Computed values

[WC] Ga5P2As3 (Imm2): calculated band gap = 0.86 eV [observed: GaAs0.6P0.4 (alloy, F-43m): band gap = 1.91 eV (300 K)]
[HSE06] tetragonal Rh8Ru(1 0 0) slab (I4/mmm), 16.0 Å thick (remark: doubtful: it includes the strain energy of another functional's geometry): surface energy = 2.64 J/m2
[PBEsol] orthorhombic SnHfO4 (Pmmm), Bi on the Hf site (BiHf) (site 2 of 2), site fraction 1/4: calculated gap between filled and empty levels = 0.000 eV
[PBEsol] tetragonal ZnY5 (P4/mmm): lowest optical phonon at the zone centre (negative if imaginary) = 61.69 cm⁻¹
[r2SCAN] orthorhombic Ti2HfN2(0 1 0) slab (Immm), 8.2 Å thick: surface energy = 1.94 J/m2
[HSE12s] post-perovskite MgGeO3 (Cmcm): calculated widest gap near the Fermi level = 5.504 eV, calculated gap between filled and empty levels = 5.504 eV [observed: MgGeO3 (Pbca): optical gap = 5.68 eV (polycrystal, 295 K, diffuse reflectance)]
[PBEsol] tetragonal V2NbZrGe2 (P4mm): density of states within about 0.4 eV of the Fermi level = 0.518 states/eV per atom
[HISS] rhombohedral VTe2H (R3m), freestanding sheet, 3-layer stack: calculated smallest direct gap = 2.069 eV, hole mass (harmonic mean over directions) = 0.958 m_e
[HSE06] tetragonal SnAg3(1 0 0) slab (I4/mmm), 8.4 Å thick (remark: doubtful: the k-mesh, or the interpolation on it, may be too coarse): density of states within about 0.2 eV of the Fermi level = 0.375 states/eV per atom
[r2SCAN] monoclinic Bi5Y6Te (C2/m): formation energy = -1.24 eV/atom
[r2SCAN] orthorhombic Ir5V3 (Amm2), Rh on the Ir site (Rh_Ir) (site 2 of 3), site fraction 1/20: density of states within about 0.4 eV of the Fermi level = 0.796 states/eV per atom
[HSE06] orthorhombic Rb2GeClIBr2 (Immm): calculated band gap = 1.45 eV
[HSE06] ZnTe: calculated widest gap near the Fermi level = 2.241 eV, calculated gap between filled and empty levels = 2.241 eV [observed: band gap = 2.26 eV (cubic, 300 K)]
[LDA] tetragonal MnTa4Si(1 0 1) slab (P4/mcc), 3.9 Å thick: work function = 4.20 eV
[PBEsol] cristobalite SiO2 (P41212), Au on the Si site (AuSi), x_Au = 12.5%: net spin moment of the cell = 1 μB, largest spin moment on one atom = 0.237 μB
[PET-OMat-S (machine-learned potential)] monoclinic Zn4Ir2Ru2ScMg3 (Cm): transverse speed of sound in a polycrystal = 2.295 km/s, elastic Debye temperature = 308.3 K
[LDA] C11b AlCr2, Mo on the Cr site (MoCr), x_Mo = 25%: density of states within about 0.4 eV of the Fermi level = 0.759 states/eV per atom
[HSE06] monoclinic Al4BaSe7 (Pc), neutral vacancy on the Se sublattice (VSe) (site 4 of 7), vs. pure elements, 24 atoms/cell: formation energy = 3.03 eV
[PBEsol+DMFT] WMo2Al8 (C2/m), (100) surface, 13.5 Å film: calculated band gap = 0.00 eV
[DD-PBE0] orthorhombic SnBePAs (I212121): calculated widest gap near the Fermi level = 1.244 eV, calculated gap between filled and empty levels = 1.244 eV
[mBEEF] cubic SnTaK2O6 (Fm-3m), neutral interstitial Sn (Sn_i), calculated in a cell of 30 atoms: density of states within about 0.4 eV of the Fermi level = 0.088 states/eV per atom
[MS0] orthorhombic Al2InAs3(1 0 0) slab (Pmn21), 8.2 Å thick: electron affinity = 3.93 eV
[r2SCAN] monoclinic GaInB3Sb5 (Cm): formation energy = 0.25 eV/atom
[PBEsol] Au4Ag3Sn2 (C2/m): density of states within about 0.2 eV of the Fermi level = 0.252 states/eV per atom
[r2SCAN+D3(BJ)-ATM] tetragonal AlCu2Y3 (P4/mmm): volume = 21.4 Å³/atom
[DD-RSH-CAM] orthorhombic Zr2N2O (Immm), vanadium on the Zr site, ε_biaxial = +3%, strain plane (100) in the ordered-cell basis, V doping level 25%: net spin moment of the cell = 1 μB, largest spin moment on one atom = 1.057 μB
[PBEsol] AcFBrI, S substituting for F in a sheet, 1 in 9: substitution energy = 5.56 eV
[MVS] Sb4Se3 (R-3m), Te substituting for Se (site 3 of 3), 5.56% Te: density of states within about 0.4 eV of the Fermi level = 0.092 states/eV per atom
[r2SCAN] monoclinic NbHfS2Te2 (P2/m) (remark: doubtful: it includes the strain energy of another functional's geometry): formation energy = -1.10 eV/atom
[r2SCAN] scheelite-type VScO4(1 0 1) slab (I41/a), 8.8 Å thick: electron affinity = 3.72 eV
[HSEsol+SOC] cubic MoW2Nb(1 1 0) slab (Fm-3m), 11.2 Å thick: density of states within about 0.2 eV of the Fermi level = 0.557 states/eV per atom
[optB86b-vdW] trigonal Hf3S5Te (P31m): calculated widest gap near the Fermi level = 0.778 eV, calculated gap between filled and empty levels = 0.778 eV